* Nb6MnMg (#200): OFR2 volume 16.8 A^3/atom
* Ni2Cu4Al9 (#164): PET-OMat-S (machine-learned potential) volume 14.5 A^3/atom
* TaMoCN (#156): r2SCAN volume 10.7 A^3/atom
* MnCo2Pb (#225), -0.75% uniaxial strain along [001]: r2SCAN volume 14.0 A^3/atom
* Sn2Ge5Se3Te4 (#8): PBEsol volume 26.5 A^3/atom
* AgCdAlTe3 (#8): r2SCAN volume 32.2 A^3/atom
* PrPd2In (#225): SevenNet-l3i5 (machine-learned potential) volume 21.3 A^3/atom
* NbF5 (#85): vdW-DF volume 14.2 A^3/atom [expt.: NbF5 (C2/m): volume = 14.72 Å³/atom (diffraction)]
* MgBeZn2S4 (I-42m): N12-SX volume 18.8 A^3/atom
* D022 VAl3, +2% biaxial strain in the (110) plane: WC volume 15.0 A^3/atom
* P (#166): LDA volume 21.5 A^3/atom [expt.: P (Cmce): volume = 19.03 Å³/atom (293 K, diffraction)]
* wurtzstannite Cu2ZnSiSe4, +1% biaxial strain in the (010) plane: SevenNet-0 (machine-learned potential) volume 22.1 A^3/atom
* Sc3GaAl2N6 (Cm), +1.6% uniaxial strain along [001]: PBEsol volume 12.1 A^3/atom
* ordered BeSn0.5Ge0.5P0.5As1.5 (#1), at 1 GPa: HSE06 volume 20.0 A^3/atom
* ordered NbReS2.5Te1.5 (#156), -2% biaxial strain in the (0001) plane: BEEF-vdW volume 21.2 A^3/atom
* ordered InP0.5As0.25Sb0.25 (#25): revTPSS volume 28.7 A^3/atom